First-principles data

Rh3Ni2Cu in P3m1 | MACE-MPA-0 (machine-learned potential) | formation energy 0.07 eV/atom
Cs2HgSe2 in C2/m | mTASK | hole effective mass (harmonic mean over directions) 0.983 m0
AgCu5 in P-62m | PBEsol | bulk modulus K 155 GPa
Mg3AlB8 in P6/mmm | LDA | D(E) averaged from about 0.4 eV below to about 0.4 eV above EF 0.189 states/eV per atom
Mg2Al2S3Te2 in P-3m1 | MACE-MPA-0+D3(BJ) (machine-learned potential) (remark: without LO-TO splitting) | highest phonon wavenumber at q = 0 (without LO–TO splitting) 546 cm⁻¹
PdPtCu2O4 in P2/m | BEEF-vdW | V/N 11.8 Å3/atom
ZrTiSe2Te2 in P-3m1 | r²SCAN (remark: doubtful: it includes the strain energy of another functional's geometry) | formation energy -1.20 eV/atom
MgZn3Te4 in P3m1 | r²SCAN+D4 | calculated band gap Eg 1.90 eV; vs experimental value: MgZn3Te4 (alloy, F-43m): band gap = 2.4 eV (UV-vis-NIR transmittance)